DFT results

KLiCdS$_{2}$ (#10) | r²SCAN+rVV10 | atomic volume 22.8 Å³ per atom
HoPt$_{2}$Ge$_{2}$ (#14) | DFT-PBE | atomic volume 18.8 Å³ per atom
NaAlGeO4 (Cmc21) | DFT-r2SCAN | atomic volume 9.3 Å³ per atom
I (#12), spin-restricted | r²SCAN+D3 | atomic volume 42.2 Å³ per atom [experimental value: I (Cmce): volume 42.63 Å³/atom (diffraction)]
Ca$_{2}$Zn$_{2}$TiN$_{4}$ (#12) | DFT-r2SCAN | atomic volume 12.1 Å³ per atom
lepidocrocite (FeO2H) (Cmcm) | DFT-r2SCAN | atomic volume 8.7 Å³ per atom [experimental value: volume 9.26 Å³/atom (diffraction)]
Cs$_{6}$PtTe$_{2}$ (#71) | DFT-PBE | atomic volume 55.9 Å³ per atom
CoZnGe$_{2}$ (#136) | DFT-r2SCAN | atomic volume 15.6 Å³ per atom
Mn3Cu3GeAs2 (P-62m) | DFT-PBE | atomic volume 14.5 Å³ per atom
TiBeBN (#164) | DFT-r2SCAN | atomic volume 8.0 Å³ per atom
NaAgAs$_{2}$S$_{4}$ (#1) | DFT-r2SCAN | atomic volume 22.5 Å³ per atom
ZnPtTe$_{2}$Br$_{2}$ (#156) | r²SCAN+rVV10 | atomic volume 27.2 Å³ per atom
HfOS (#198) | DFT-r2SCAN | atomic volume 15.3 Å³ per atom
N2S3Cl2 (P21) | r²SCAN+D4 | atomic volume 22.6 Å³ per atom
LuCoSi (#62) | DFT-r2SCAN | atomic volume 15.7 Å³ per atom
Zr$_{4}$GeSi (#129) | DFT-r2SCAN | atomic volume 19.9 Å³ per atom